Task: estimate the PBEsol result for TaSiC2 (P63mc, no. 186).
Answer: formation enthalpy 0.11 eV per atom

Task: estimate the TPSS result for GeTa3C3Sn (R3m, no. 160) (remark: doubtful: it includes the strain energy of another functional's geometry).
Answer: formation enthalpy 0.37 eV per atom

Task: estimate the PBE result for NbNF (Cmmm, no. 65) (remark: doubtful: it includes the strain energy of another functional's geometry).
Answer: formation enthalpy -1.62 eV per atom

Task: estimate the LDA result for Cd3S2Te (I4/mmm, no. 139).
Answer: formation enthalpy -0.43 eV per atom

Task: estimate the revPBE result for SrPbTi2O6 (I4mm) (remark: doubtful: it includes the strain energy of another functional's geometry).
Answer: formation enthalpy -2.67 eV per atom

Task: estimate the PBE result for Fe2Ta (Fd-3m, no. 227) (remark: doubtful).
Answer: formation enthalpy -0.19 eV per atom
As measured, Fe2Ta (P63/mmc) has a formation enthalpy of -57.8 kJ/mol.

Task: estimate the PET-MAD-S 1.6 (machine-learned potential) result for IrZr2 (I4/mcm, no. 140).
Answer: formation enthalpy -0.73 eV per atom

Task: estimate the PET-OMat-S (machine-learned potential) result for Mo3ZrN4 (C2/m, no. 12).
Answer: formation enthalpy -0.62 eV per atom

Q: What does PBEsol give for SnKAs (P63mc, no. 186)?
A: The formation enthalpy is -0.39 eV per atom.

Q: What does PET-MAD-S 1.6 (machine-learned potential) give for AlLiPI (P63mc, no. 186)?
A: The formation enthalpy is -0.23 eV per atom.

Q: What does r2SCAN+rVV10 give for ordered Cd0.5Zn0.5O (P3m1, no. 156) (remark: doubtful: it includes the strain energy of another functional's geometry)?
A: The formation enthalpy is -1.39 eV per atom.

Task: estimate the PBEsol result for Nb4SiCN2 (C2/m) (remark: doubtful: it includes the strain energy of another functional's geometry).
Answer: formation enthalpy -0.77 eV per atom

Q: What does PBE give for SnGa2MnO6 (P-6m2, no. 187) (remark: doubtful: it includes the strain energy of another functional's geometry)?
A: The formation enthalpy is -1.34 eV per atom.

Q: What does PBEsol give for Sc6YN7 (R-3m)?
A: The formation enthalpy is -2.05 eV per atom.

Task: estimate the PET-OMat-S (machine-learned potential) result for Cu2RuTa (P4/mmm, no. 123).
Answer: formation enthalpy -0.03 eV per atom

Q: What does PBEsol give for VAgS2 (C2/m, no. 12)?
A: The formation enthalpy is -0.68 eV per atom.

Task: estimate the PBE result for Al2Rb2SO3 (R-3m, no. 166).
Answer: formation enthalpy -2.16 eV per atom

Task: estimate the PBE result for MgCa2SrGe2 (Pmn21, no. 31).
Answer: formation enthalpy -0.48 eV per atom

Q: What does SCAN give for ZrAl2CaO6 (P4/mmm, no. 123)?
A: The formation enthalpy is -3.33 eV per atom.

Task: estimate the PBE result for Ga3Zn5 (R-3m, no. 166) (remark: doubtful: it includes the strain energy of another functional's geometry).
Answer: formation enthalpy 0.05 eV per atom

Task: estimate the LAK result for TiWRu2 (P4/mmm) (remark: doubtful: it includes the strain energy of another functional's geometry).
Answer: formation enthalpy -0.28 eV per atom

Q: What does rSCAN give for In3Li (P63/mmc, no. 194) (remark: doubtful: it includes the strain energy of another functional's geometry)?
A: The formation enthalpy is -0.18 eV per atom.

Q: What does PBE give for Cu2NiAg (R-3m, no. 166) (remark: doubtful: it includes the strain energy of another functional's geometry)?
A: The formation enthalpy is 0.15 eV per atom.

Task: estimate the PET-OMat-S (machine-learned potential) result for hexagonal barium vanadium sulfide.
Answer: formation enthalpy -1.37 eV per atom

Task: estimate the PET-OMat-S (machine-learned potential) result for CrBr2 (P42/mnm) (remark: doubtful: it includes the strain energy of another functional's geometry).
Answer: formation enthalpy -0.75 eV per atom
In the lab, CrBr2 (monoclinic, C2/m) shows a formation enthalpy of -302.1 kJ/mol (298 K).

Q: What does PBE+U give for Eu2Os2RuGa10 (P4/mbm)?
A: The formation enthalpy is -0.29 eV per atom.

Task: estimate the r2SCAN+SOC result for AlSn (P63/mmc, no. 194).
Answer: formation enthalpy 0.32 eV per atom

Task: estimate the PET-OMat-S (machine-learned potential) result for PdAu2Cu3Sn2 (Pm).
Answer: formation enthalpy -0.12 eV per atom

Q: What does PET-OMat-S (machine-learned potential) give for Y2Ag5Al (R-3m)?
A: The formation enthalpy is -0.28 eV per atom.

Task: estimate the PBE result for ordered Ta1.5Nb1.5Pb (Pmm2, no. 25) (remark: doubtful: it includes the strain energy of another functional's geometry).
Answer: formation enthalpy 0.22 eV per atom

Task: estimate the r²SCAN result for ZnCo3N (Pm-3m, no. 221) (remark: doubtful: it includes the strain energy of another functional's geometry).
Answer: formation enthalpy -0.09 eV per atom

Task: estimate the PET-MAD-S 1.6 (machine-learned potential) result for PtAs2 (Pa-3).
Answer: formation enthalpy -0.59 eV per atom
In experiments on PtAs2 (Pa-3), the formation enthalpy is -175.7 kJ/mol (powder, 298 K, torsion effusion decomposition pressures).